First-principles data

When unstrained BN (hexagonal, P63/mmc) is measured, the band gap is 5.8 eV (direct). GW (G0W0 from HSE06) predicts that h-boron nitride (applied [0001]–[11̄00] shear of +3%) has a computed energy band gap of 6.4 eV.
In experiments on GaS (P63/mmc), the band gap is 2.59 eV (beta polytype, hexagonal, 77 K). r2SCAN+rVV10 predicts that β-GaS (space group P63/mmc) has a computed energy band gap of 2.0 eV.